Computed values

BNbRe (space group Fmmm, orthorhombic)
functional: DFT-PBE
lattice constant a: 4.844 angstrom
b-axis lattice constant: 7.773 angstrom
c-axis length: 8.002 angstrom
crystallographic density D_x: 12.78 g/cm3
mean nearest-neighbour distance: 2.389 angstrom

CSi (space group P3m1, trigonal)
functional: DFT-PBE
lattice constant a: 3.099 angstrom
c-axis length: 12.68 angstrom
crystallographic density D_x: 3.156 g/cm3
mean nearest-neighbour distance: 1.898 angstrom
closest interatomic contact involving silicon: 1.897 angstrom
observed: CSi (4H, P63mc): density = 3.2 g/cm³

Ni6PdPt (space group Pmm2, orthorhombic), treated as non-magnetic
functional: DFT-PBEsol
lattice constant a: 4.167 angstrom
b-axis lattice constant: 5.054 angstrom
c-axis length: 4.379 angstrom
crystallographic density D_x: 11.77 g/cm3
mean nearest-neighbour distance: 2.483 angstrom

InScZnO4 (space group R3m)
functional: DFT-PBEsol
lattice constant a: 3.401 angstrom
c-axis length: 26.43 angstrom
crystallographic density D_x: 5.443 g/cm3
mean nearest-neighbour distance: 2.029 angstrom
minimum first-shell coordination distance d_min of O: 1.963 angstrom
distance from O to its farthest first-shell neighbor: 2.234 angstrom

BaO6Ru2Sr (space group Imm2, orthorhombic)
functional: DFT-PBEsol
lattice constant a: 5.579 angstrom
b-axis lattice constant: 7.893 angstrom
c-axis length: 5.618 angstrom
crystallographic density D_x: 7.022 g/cm3
mean nearest-neighbour distance: 2.104 angstrom

Al3NO3 (space group R-3m), +1% uniaxial strain along [0001]
functional: DFT-PBEsol
lattice constant a: 5.620 angstrom
c-axis length: 14.14 angstrom
crystallographic density D_x: 3.683 g/cm3
mean nearest-neighbour distance: 1.859 angstrom
minimum first-shell coordination distance d_min of Al: 1.830 angstrom
distance from Al to its farthest first-shell neighbor: 1.979 angstrom
observed: unstrained Al3NO3 (cubic, Fd-3m): density = 3.78 g/cm³ (calculated from lattice parameter)

Mn3Ni2PtSb3 (space group P3m1, trigonal), (0001) plane strained biaxially by -1%
functional: DFT-PBEsol
lattice constant a: 4.141 angstrom
c-axis length: 10.43 angstrom
crystallographic density D_x: 9.033 g/cm3
mean nearest-neighbour distance: 2.523 angstrom
minimum first-shell coordination distance d_min of Mn: 2.507 angstrom
distance from Mn to its farthest first-shell neighbor: 2.917 angstrom

C5MoW4 (space group Cm, monoclinic)
functional: DFT-r2SCAN
lattice constant a: 7.596 angstrom
b-axis lattice constant: 2.916 angstrom
c-axis length: 9.895 angstrom
crystallographic density D_x: 14.17 g/cm3
mean nearest-neighbour distance: 2.199 angstrom
∠(a, c) of the conventional cell: 107.6 deg

Cd3TeO6 (space group P21/c)
functional: DFT-PBEsol
lattice constant a: 5.516 angstrom
b-axis lattice constant: 5.664 angstrom
c-axis length: 9.771 angstrom
crystallographic density D_x: 7.387 g/cm3
mean nearest-neighbour distance: 2.033 angstrom
∠(a, c) of the conventional cell: 124.3 deg
observed: a = 5.499, b = 5.639 Å (X-ray diffraction, on the paper's own axes)

LaCr3B4O12 (space group R32)
functional: PBE+U
lattice constant a: 9.661 angstrom
c-axis length: 7.727 angstrom

Ge2Se3Sn4Te3 (space group P2/m, monoclinic), pressure: 8 GPa
functional: DFT-r2SCAN
lattice constant a: 7.130 angstrom
crystallographic density D_x: 6.929 g/cm3
mean nearest-neighbour distance: 2.890 angstrom
minimum first-shell coordination distance d_min of Te: 2.819 angstrom
distance from Te to its farthest first-shell neighbor: 2.969 angstrom
dilatation ΔV/V: -11.67 %

Al2LaO6Y (space group R32, rhombohedral), (0001) plane strained biaxially by -0.8%
functional: DFT-PBE
lattice constant a: 5.320 angstrom
c-axis length: 13.05 angstrom
crystallographic density D_x: 5.884 g/cm3
mean nearest-neighbour distance: 1.993 angstrom
minimum first-shell coordination distance d_min of Al: 1.898 angstrom
distance from Al to its farthest first-shell neighbor: 1.921 angstrom

CdS2Zn (space group P3m1, trigonal), ε_[0001] = -2.4%, uniaxial
functional: DFT-PBEsol
lattice constant a: 3.969 angstrom
c-axis length: 6.375 angstrom
crystallographic density D_x: 4.620 g/cm3
mean nearest-neighbour distance: 2.364 angstrom
minimum first-shell coordination distance d_min of Cd: 2.475 angstrom
distance from Cd to its farthest first-shell neighbor: 2.496 angstrom

CHf2N2Zr (space group Pm, monoclinic)
functional: DFT-PBEsol
lattice constant a: 5.578 angstrom
b-axis lattice constant: 3.222 angstrom
c-axis length: 7.874 angstrom
crystallographic density D_x: 11.46 g/cm3
mean nearest-neighbour distance: 2.256 angstrom
∠(a, c) of the conventional cell: 90.06 deg

Pb3SeSnTe3 (space group P4/mmm, tetragonal), ε_[110] = -0.5%, uniaxial
functional: DFT-PBEsol
lattice constant a: 4.448 angstrom
c-axis length: 12.63 angstrom
crystallographic density D_x: 7.988 g/cm3
mean nearest-neighbour distance: 3.096 angstrom
minimum first-shell coordination distance d_min of Te: 3.115 angstrom
distance from Te to its farthest first-shell neighbor: 3.267 angstrom

Ba2O8P2Sr (space group R-3m, rhombohedral)
functional: DFT-PBEsol
lattice constant a: 5.513 angstrom
c-axis length: 20.60 angstrom
crystallographic density D_x: 5.073 g/cm3
mean nearest-neighbour distance: 1.782 angstrom

Cu5Hf (space group F-43m, cubic), pressure: 10 GPa
functional: DFT-PBE
lattice constant a: 6.751 angstrom
crystallographic density D_x: 10.71 g/cm3
mean nearest-neighbour distance: 2.516 angstrom

ScHfCr4 (space group P-3m1)
functional: DFT-PBE
lattice constant a: 5.031 angstrom
c-axis length: 8.135 angstrom

CuAl4 (space group I4/mmm)
functional: DFT-PBEsol
lattice constant a: 2.822 angstrom
c-axis length: 18.78 angstrom
crystallographic density D_x: 3.809 g/cm3
mean nearest-neighbour distance: 2.684 angstrom

FeNi (space group Fmmm, orthorhombic)
functional: DFT-PBEsol
lattice constant a: 4.917 angstrom
b-axis lattice constant: 7.036 angstrom
c-axis length: 9.992 angstrom
crystallographic density D_x: 8.803 g/cm3
mean nearest-neighbour distance: 2.448 angstrom
minimum first-shell coordination distance d_min of Fe: 2.443 angstrom
observed: FeNi (tetrataenite, P4/mmm): density = 8.28 g/cm³

HfO4W (space group Cmmm, orthorhombic), (001) plane strained biaxially by -1.2%
functional: DFT-PBE
lattice constant a: 6.742 angstrom
b-axis lattice constant: 6.914 angstrom
c-axis length: 3.110 angstrom
crystallographic density D_x: 9.767 g/cm3
mean nearest-neighbour distance: 2.036 angstrom
minimum first-shell coordination distance d_min of W: 2.004 angstrom

Ge3Si4Sn (space group Pm, monoclinic), (100) plane strained biaxially by +1.5%
functional: DFT-PBE
lattice constant a: 6.602 angstrom
b-axis lattice constant: 4.075 angstrom
c-axis length: 7.087 angstrom
crystallographic density D_x: 3.910 g/cm3
mean nearest-neighbour distance: 2.452 angstrom
minimum first-shell coordination distance d_min of Sn: 2.604 angstrom

MgNa2O4Pb (space group I-4m2, tetragonal), pressure: 3 GPa
functional: DFT-PBEsol
lattice constant a: 4.513 angstrom
c-axis length: 9.098 angstrom
crystallographic density D_x: 6.121 g/cm3
mean nearest-neighbour distance: 2.114 angstrom
average distance from the Mg site to its 6 nearest neighbors: 2.188 angstrom

Al2FeLa3O9 (space group P4/mmm, tetragonal), (001) plane strained biaxially by +2.4%
functional: DFT-PBEsol
lattice constant a: 3.863 angstrom
c-axis length: 11.20 angstrom
crystallographic density D_x: 6.662 g/cm3
mean nearest-neighbour distance: 2.052 angstrom
minimum first-shell coordination distance d_min of Al: 1.846 angstrom
distance from Al to its farthest first-shell neighbor: 1.932 angstrom